Simulation summary

According to r2SCAN, tetragonal TiPt8 [I4/mmm, tetragonal] (+1% uniaxial strain along [001]) has a lattice parameter a of 8.327 Å, a lattice parameter c of 3.954 Å, a crystallographic density D_x of 19.48 g/cc, an average distance from each atom to its closest neighbor of 2.721 Å, a d_min(Ti–first shell) of 2.737 Å and a maximum distance from Ti to its first-shell neighbors of 2.749 Å. When unstrained TiPt8 (I4/mmm) is measured, a = 8.312, c = 3.897 Å (diffraction). At the PBEsol level, trigonal InAl3SbAs3 [P3m1, trigonal] (+1% biaxial strain in the (0001) plane) shows an electron effective mass of 0.08 m_e.